Simulation summary

tetragonal chromium monoboride (I4_1/amd) by DFT (r2SCAN) (remark: the magnetic order is undecided) -> highest magnetic moment on any atom 0.45 Bohr magnetons, net magnetization 0.00 T, absolute value of the spin polarization at EF 0.0 %, energy advantage of parallel spin alignment over the best alternative arrangement -2 meV per magnetic atom
Li2MnInO4 (P4/mmm) by DFT (r2SCAN) -> highest magnetic moment on any atom 3.28 Bohr magnetons, net magnetization 0.00 T, absolute value of the spin polarization at EF 0.0 %, energy advantage of parallel spin alignment over the best alternative arrangement -27 meV per magnetic atom
Sr2Y5As5 (I4/mmm) by r²SCAN+rVV10 -> highest magnetic moment on any atom 0.03 Bohr magnetons, net magnetization 0.02 T, absolute value of the spin polarization at EF 46 %
CsCuF4 (P4/mmm) by r²SCAN+rVV10 -> highest magnetic moment on any atom 1.06 Bohr magnetons, net magnetization 0.00 T, energy advantage of parallel spin alignment over the best alternative arrangement -268.8 meV per magnetic atom
α-MnSe (Fm-3m) by r²SCAN+rVV10 -> highest magnetic moment on any atom 4.35 Bohr magnetons, net magnetization 0.00 T, energy advantage of parallel spin alignment over the best alternative arrangement -100 meV per magnetic atom
Sr2ThMn2As4 (C2/m) by DFT (r2SCAN) -> highest magnetic moment on any atom 3.98 Bohr magnetons, net magnetization 0.00 T, energy advantage of parallel spin alignment over the best alternative arrangement -253 meV per magnetic atom
SrZrN2 (P4/mmm) by DFT (r2SCAN) (remark: the magnetic order is undecided) -> highest magnetic moment on any atom 0.34 Bohr magnetons, net magnetization 0.12 T, absolute value of the spin polarization at EF 63 %, energy advantage of parallel spin alignment over the best alternative arrangement 2 meV per magnetic atom
LiCo3O4 (C2/m) by r²SCAN+U -> highest magnetic moment on any atom 2.90 Bohr magnetons, net magnetization 0.00 T, energy advantage of parallel spin alignment over the best alternative arrangement -14 meV per magnetic atom
BaCl3 (P2_1/m) by DFT (r2SCAN) -> highest magnetic moment on any atom 0.69 Bohr magnetons, net magnetization 0.09 T, absolute value of the spin polarization at EF 51 %
YbNi2Al3 (P6/mmm) by DFT (r2SCAN) -> highest magnetic moment on any atom 0.30 Bohr magnetons, net magnetization 0.00 T, absolute value of the spin polarization at EF 0.0 %, energy advantage of parallel spin alignment over the best alternative arrangement -12 meV per magnetic atom
CdCl2-type nickelous iodide by r²SCAN+rVV10 -> highest magnetic moment on any atom 1.40 Bohr magnetons, net magnetization 0.00 T, energy advantage of parallel spin alignment over the best alternative arrangement -11 meV per magnetic atom; vs observed: ordered moment = 1.6 μB (for Ni, at 4.2 K)
gadolinium(III) fluoride (Pmmn) by DFT (r2SCAN) (remark: the magnetic order is undecided) -> highest magnetic moment on any atom 6.89 Bohr magnetons, net magnetization 1.70 T, energy advantage of parallel spin alignment over the best alternative arrangement 0.0 meV per magnetic atom; vs observed: GdF3 (Pnma): saturation moment per atom = 1.75 μB (powder, 2 K, VSM magnetometry)
CaEuSnCl6 (P-6) by r²SCAN+rVV10 (remark: the magnetic order is undecided) -> highest magnetic moment on any atom 6.87 Bohr magnetons, net magnetization 0.38 T, energy advantage of parallel spin alignment over the best alternative arrangement 0.0 meV per magnetic atom
Re2BeAlSi2 (P4mm) by DFT (r2SCAN) (remark: the magnetic order is undecided) -> highest magnetic moment on any atom 0.21 Bohr magnetons, net magnetization 0.07 T, absolute value of the spin polarization at EF 23 %, energy advantage of parallel spin alignment over the best alternative arrangement 0.6 meV per magnetic atom
Ba3CdN (P63/mmc) by DFT (PBEsol) -> highest magnetic moment on any atom 0.11 Bohr magnetons, net magnetization 0.04 T, absolute value of the spin polarization at EF 7 %, energy advantage of parallel spin alignment over the best alternative arrangement 4 meV per magnetic atom
Y3Pd (Pnma) by DFT (r2SCAN) -> highest magnetic moment on any atom 0.07 Bohr magnetons, net magnetization 0.07 T, absolute value of the spin polarization at EF 7 %
VSiAs (I4/mmm) by DFT (r2SCAN) (remark: the magnetic order is undecided) -> highest magnetic moment on any atom 0.67 Bohr magnetons, net magnetization 0.00 T, absolute value of the spin polarization at EF 0.0 %, energy advantage of parallel spin alignment over the best alternative arrangement -3 meV per magnetic atom
Ba2CaCu2O6 (I4/mmm) by DFT (r2SCAN) -> highest magnetic moment on any atom 0.69 Bohr magnetons, net magnetization 0.00 T, absolute value of the spin polarization at EF 0.0 %, energy advantage of parallel spin alignment over the best alternative arrangement -43 meV per magnetic atom
Y2Ru2I (R-3m) by DFT (r2SCAN) (remark: the magnetic order is undecided) -> highest magnetic moment on any atom 0.61 Bohr magnetons, net magnetization 0.11 T, absolute value of the spin polarization at EF 8 %, energy advantage of parallel spin alignment over the best alternative arrangement 0.0 meV per magnetic atom
EuTiN2 (R-3m) by DFT (r2SCAN) -> highest magnetic moment on any atom 6.42 Bohr magnetons, net magnetization 0.00 T, absolute value of the spin polarization at EF 0.0 %, energy advantage of parallel spin alignment over the best alternative arrangement -18 meV per magnetic atom
LaTcPO (P4/nmm) by DFT (r2SCAN) (remark: the magnetic order is undecided) -> highest magnetic moment on any atom 0.29 Bohr magnetons, net magnetization 0.06 T, absolute value of the spin polarization at EF 14 %, energy advantage of parallel spin alignment over the best alternative arrangement 8 meV per magnetic atom
Cs2CrSnCl6 (I4/mmm) by hybrid DFT (HSE06) -> highest magnetic moment on any atom 3.48 Bohr magnetons, net magnetization 0.15 T, energy advantage of parallel spin alignment over the best alternative arrangement -1 meV per magnetic atom
Mo7Mn (Im-3m) by DFT (r2SCAN) -> highest magnetic moment on any atom 3.22 Bohr magnetons, net magnetization 0.22 T, absolute value of the spin polarization at EF 2 %, energy advantage of parallel spin alignment over the best alternative arrangement 147 meV per magnetic atom
LaLuCo4 (F-43m) by DFT (r2SCAN) (remark: the magnetic order is undecided) -> highest magnetic moment on any atom 1.39 Bohr magnetons, net magnetization 0.49 T, absolute value of the spin polarization at EF 86 %, energy advantage of parallel spin alignment over the best alternative arrangement 4 meV per magnetic atom